Simulation summary

- cubic YZrZn2 [Fm-3m]: TM D(E) averaged from about 0.2 eV below to about 0.2 eV above E_F 1.016 states/eV per atom, mean Fermi velocity ⟨v_F⟩ 2.421 10⁵ m/s
- monoclinic HgWO4 [C2/c]: DFT-r2SCAN (remark: doubtful: two programs disagree under PBEsol) unit-cell parameter a 11.38 Å; vs expt.: a = 11.361, b = 6.013, c = 5.148 Å (neutron powder diffraction, on the paper's own axes)
- MgZn3Se3Te [P3m1], +1% biaxial strain in the (11-20) plane: DFT-HSE06 calculated bandgap 1.40 eV
- cubic LiLuPtSn [F-43m]: DFT (LDA) (remark: doubtful) electron band mass 1.23 m_0